Simulation summary

Q: What does rev-vdW-DF2 give for a two-dimensional (2D) nanosheet of SnAs₂Se₄ (fixed SnSc₂Se₄ cell) (remark: doubtful)?
A: The electron affinity is 4.86 eV.

Q: What does r²SCAN give for MgLaTiO₄ (I4mm)?
A: The ΔE_f is -2.94 eV atom⁻¹.

Task: estimate the PBEsol result for zinc-blende SiGe (F-43m) (+0.75% biaxial strain in the (001) plane) (remark: without LO-TO splitting).
Answer: highest optical phonon frequency at Γ 404 cm-1
When Si0.5Ge0.5 (diamond-type random alloy, Fd-3m) is measured, the highest zone-centre phonon is 490 cm⁻¹ (film, 300 K, Raman scattering).

Q: What does PBEsol give for PtNiAl₂ (P4/mmm)?
A: The lowest ω_opt(Γ) (< 0 if imaginary) is 111.1 cm-1.

Q: What does PBE give for SrCr2Co6P5 (Pmmn)?
A: The a is 3.558 Å, the length of lattice vector b is 10.70 Å and the lattice constant c is 9.392 Å.

Q: What does CHGNet 0.3.0 (machine-learned potential) give for zirconium titanate (P2/c)?
A: The atomic volume is 13.3 Å³/atom.

Task: estimate the HSE06@PBE result for ZrNF (F-43m) (+1% uniaxial strain along [001], other dimensions held).
Answer: computed energy gap 4.83 eV

Task: estimate the LDA result for Ge2CO2 (I-4m2) (-2% biaxial strain in the (001) plane).
Answer: atomic volume 11.2 Å³/atom

Q: What does r²SCAN give for L12 YIn₃?
A: The average DOS within approximately ±0.2 eV of the Fermi level is 0.446 states/eV per atom.

Task: estimate the PBE result for Al₂B₃N₄P (Imm2).
Answer: isotropic shear modulus μ (Hill approximation) 172.3 GPa, Young's modulus E in the Hill approximation 412.7 GPa, Poisson's ratio from the Hill-averaged bulk and shear moduli 0.198, H_V (empirical estimate) 26.02 GPa and longitudinal wave speed c_L in a polycrystal 11.89 km/s

Q: What does PBE give for HfSnSi2O8 (I-4m2)?
A: The hole effective mass (harmonic mean over directions) is 2.349 m0, the isotropic shear modulus μ (Hill approximation) is 94.14 GPa, the Young's modulus E in the Hill approximation is 243.8 GPa, the elastic modulus C11 is 362.4 GPa and the elastic modulus C12 is 52.83 GPa.

Task: estimate the PBEsol result for Mg3Al2O6 (R3m) (+0.8% biaxial strain in the (0001) plane).
Answer: perpendicular strain ε_⊥ along the (0001) normal -0.570 %

Task: estimate the PET-OMat-S (machine-learned potential) result for RuTi (Pm3̄m) (fixed RuAl cell).
Answer: longitudinal wave speed c_L in a polycrystal 7.130 km/s, transverse sound velocity v_t of the polycrystalline aggregate 3.844 km/s and Debye temperature (elastic) 535.6 K

Task: estimate the LDA (VWN) result for HgAl₅ (P2/m) (remark: doubtful: the k-mesh, or the interpolation on it, may be too coarse).
Answer: average DOS within approximately ±0.2 eV of the Fermi level 0.386 states/eV per atom

Q: What does HSE03 give for Ga₃P₂As (P3m1) (fixed In₃P₂As cell)?
A: The computed energy gap is 0.00 eV.

Task: estimate the PBE result for beta-lithium aluminide (Fd3̄m) (remark: without LO-TO splitting).
Answer: highest optical phonon frequency at Γ 380 cm-1

Task: estimate the PBEsol result for CoNi3SiPb3 (Pm) (on the lattice of CoNi3SiGe3).
Answer: average DOS within approximately ±0.2 eV of the Fermi level 0.293 states/eV per atom

Q: What does PBE give for AgCo₃ (Pm3̄m) (fixed RhCo₃ cell)?
A: The Debye temperature (elastic) is 444.8 K.

Task: estimate the PBEsol result for Ti3InC (Pm-3m) (on the lattice of Sc3InC).
Answer: K_0 56 GPa

Task: estimate the rev-vdW-DF2 result for Sn2S3Te (P3m1) (+2.4% biaxial strain in the (0001) plane, other dimensions held).
Answer: average DOS within approximately ±0.4 eV of the Fermi level 0.248 states/eV per atom

Task: estimate the PBE result for RuAl₂ (I4/mmm) (under 15 GPa pressure).
Answer: atomic volume 13.0 Å³/atom

Task: estimate the MACE-MPA-0 (machine-learned potential) result for W₂MoO₉ (Cmmm) (remark: without LO-TO splitting).
Answer: highest optical phonon frequency at Γ 933 cm-1

Q: What does PBE give for C-type yttrium(III) oxide ((001) plane strained biaxially by -1%)?
A: The atomic volume is 15.0 Å³/atom.
Measurements on unstrained Y2O3 (Ia-3) find a volume of 14.89 Å³/atom (diffraction).

Task: estimate the r²SCAN result for lanthanum aluminum oxide (Imma).
Answer: ΔE_f -3.69 eV atom⁻¹
Experimentally, La2Al2O6 (R-3c) has a formation enthalpy of -3588 kJ/mol (298 K).

Q: What does PET-OMat-S (machine-learned potential) give for TaMoS₂Se₂ (P6̄m2) (remark: doubtful: it includes the strain energy of another functional's geometry)?
A: The ΔE_f is -0.85 eV atom⁻¹.

Task: estimate the PBEsol result for TiHf (Pmm2) (-1% uniaxial strain parallel to [100]).
Answer: atomic volume 19.0 Å³/atom

Task: estimate the PBE result for a two-dimensional (2D) nanosheet of gallium monosulfide (fixed GaSe cell).
Answer: ionization energy 6.03 eV

Q: What does PBEsol give for Ga₄PAsSb₂ (P3m1)?
A: The atomic volume is 24.9 Å³/atom.

Q: What does PET-OMat-S (machine-learned potential) give for Ga2Al2N3Sb (P3m1) (remark: without LO-TO splitting)?
A: The highest optical phonon frequency at Γ is 699 cm-1.

Q: What does PBEsol give for CeVO3 (Pm-3m)?
A: The ΔE_f is -2.89 eV atom⁻¹.

Task: estimate the HSE06@PBE result for MoSeTe (P-6m2).
Answer: computed smallest valence-to-conduction band gap at the same k-point 1.165 eV

Task: estimate the PET-OMat-S (machine-learned potential) result for TiWO5 (Pm) (+1% biaxial strain in the (001) plane).
Answer: strain energy per atom 3.613 meV/atom and mean in-plane stress (negative in compression) 4.604 GPa